- TiZnTe4 (space group P2/m), (100) surface, 5.9 Å film: LDA density of states within about 0.2 eV of the Fermi level 0.355 states/eV per atom
- Sc2Se3 (space group Pnma), (010) slab, 3.8 Å slab: PW91 (remark: doubtful: it includes the strain energy of another functional's geometry) surface energy 0.3 J/m2
- MgCu2-type CaAl2, Cd substitutional on Al, 1/32 substitution: PBEsol density of states within about 0.4 eV of the Fermi level 0.511 states/eV per atom
- WP (space group P-6m2), (11-20) surface, 8.0 Å film: PBE (remark: doubtful: it includes the strain energy of another functional's geometry) surface energy 2.5 J/m2
- baddeleyite-type NbNO (space group P2_1/c): PET-OMat-S (machine-learned potential) volume 11 Å³/atom; vs experimental value: volume = 10.65 Å³/atom (diffraction)
- GeO2, (001)-cut slab, roughly 11 Å in thickness, outermost O sites occupied by Se: PBE mean distance to the nearest neighbour 1.813 Å, height between the outermost atoms 12.12 Å, distance from a replaced site to the nearest atom of the rest of the film 2.166 Å
- Mo2S2SeTe (space group Pm), two-dimensional structure, 2L: PBE+D3(BJ) mean distance to the nearest neighbour 2.475 Å, height between the outermost atoms 10.05 Å, mean spacing of the layers 6.511 Å
- LuNbO4 (space group P21), (001) surface, 10.7 Å film: PBE electron affinity 1.3 eV
- NbMoSe4, two-dimensional structure: LDA (remark: doubtful) density of states within about 0.4 eV of the Fermi level 0.543 states/eV per atom
- HfZrS2Se2 (space group Cm): PET-OMat-S+D3(BJ) (machine-learned potential) volume 23 Å³/atom
- Ga4AlIn3Sb8 (space group P3m1): MACE-MPA-0 (machine-learned potential) bulk modulus 46 GPa
- In3GaAlN5 (space group R3m), neutral N vacancy (site 3 of 5), 30-atom cell: r2SCAN calculated widest gap near the Fermi level 0.655 eV, calculated gap between filled and empty levels 0.000 eV
- PbGe (space group F-43m), (110) slab, 6.8 Å slab: LDA (remark: doubtful: it includes the strain energy of another functional's geometry) surface energy 0.7 J/m2
- NiCuAl2 (space group P4/mmm), (110) slab, 6.2 Å slab: r2SCAN calculated band gap 0.0 eV
- TaGeC2 (space group P6_3mc), (10-10) slab, 11.3 Å slab: PBE work function 4.5 eV
- FePt2Ni (space group Pmmm), (110) slab, 6.5 Å slab: PBEsol density of states within about 0.2 eV of the Fermi level 1.083 states/eV per atom, spin polarisation near the Fermi level -53.70 %, largest spin moment on one atom 3.090 μB
- monteponite (CdO): MACE-MPA-0 (machine-learned potential) shear modulus (Hill average) 42.13 GPa, Young's modulus (Hill average) 113.4 GPa, elastic constant C11 179.0 GPa, elastic constant C12 94.87 GPa, elastic constant C44 42.18 GPa, Poisson's ratio (Hill average) 0.346
- CsLaS2 (space group R-3m), Sb substituting for S, 1 in 14: LAK net spin moment of the cell 1 μB, largest spin moment on one atom 0.282 μB
- TlGaSeS (space group Fmmm): PET-OMAD-S (machine-learned potential) highest zone-centre vibration of the computed cell 350.1 cm⁻¹
- hexagonal close-packed Al, (0001) slab, 4.7 Å slab: EAM (force field) surface energy 0.8 J/m2; vs experimental value: Al (Fm-3m): mean surface energy = 0.98 J/m² (crystal-vapor)
- rock salt SrSe (space group Fm-3m): PBE static permittivity 12; vs experimental value: static permittivity = 8.5
- GaAlPSb (space group R3m), neutral missing Al atom, -2.25% biaxial epitaxial strain on (0001) (ordered-phase indexing), 28-atom simulation cell: r2SCAN density of states within about 0.4 eV of the Fermi level 0.136 states/eV per atom
- wurtzite AlAs (space group P6_3mc): PET-OMAD-S (machine-learned potential) volume 23 Å³/atom; vs experimental value: AlAs (F-43m): volume = 22.67 Å³/atom (diffraction)
- GeSiO4 (space group P2_1/c), (010) slab, 6.5 Å slab: rigid-ion Morse (force field) surface energy 1.9 J/m2